GGA-PBEsol run on face-centered cubic elemental sodium (remark: doubtful) finished: volume = 36 Å³/atom; vs experimental value: Na (Im-3m): volume = 37.71 Å³/atom (5 K, diffraction)
PET-OMAD-S (machine-learned potential) run on lanthanum dititanate pyrochlore, +3% biaxial strain parallel to (001) finished: volume = 13 Å³/atom; vs experimental value: unstrained La2Ti2O7 (P21): volume = 12.65 Å³/atom (diffraction)
r2SCAN meta-GGA run on Mg3CdO4 [Pm-3m] finished: volume = 11 Å³/atom
GGA-PBEsol run on Ga3P2As [Imm2] finished: volume = 21 Å³/atom